CaGeP2O8 in C2/c by HSE06 hybrid DFT => theoretical smallest direct gap 6.541 eV, median energy of the optical transitions 13.62 eV
AlB4As5 in Imm2 by SCAN (remark: doubtful: it includes the strain energy of another functional's geometry) => formation energy -0.08 eV per atom
Mn2Rh3Ge in P63/mmc, on the lattice of Mn2Co3Ge by HSE12s => density of states within about 0.4 eV of the Fermi level 0.556 states/eV per atom, spin polarisation near the Fermi level -4.77 %, largest spin moment on one atom 4.579 μB
Ag3SbO4 in C2/c, monoclinic by HSEsol => theoretical smallest direct gap 0.974 eV
C2HgN2 in I-42d, tetragonal, under 4 GPa by rev-vdW-DF2 => volume 16.8 Å³ per atom; vs measured: C2HgN2 (I-42d) at ambient pressure: volume = 20.64 Å³/atom (diffraction)
Fe3Sn2 in R-3m, +3% uniaxial strain along [0001], other dimensions held by r2SCAN meta-GGA => density of states within about 0.2 eV of the Fermi level 0.538 states/eV per atom, spin polarisation near the Fermi level -23.09 %, largest spin moment on one atom 2.530 μB; vs measured: unstrained Fe3Sn2 (rhombohedral, R-3m): ordered moment = 2.02 μB (for Fe, 4.2 K)
WNi5PtCu5 in Cm, at 2.5 GPa by r2SCAN meta-GGA => volume 11.6 Å³ per atom
Co3NbTaCa in I4/mmm, tetragonal by DFT (PBEsol) => formation energy -0.03 eV per atom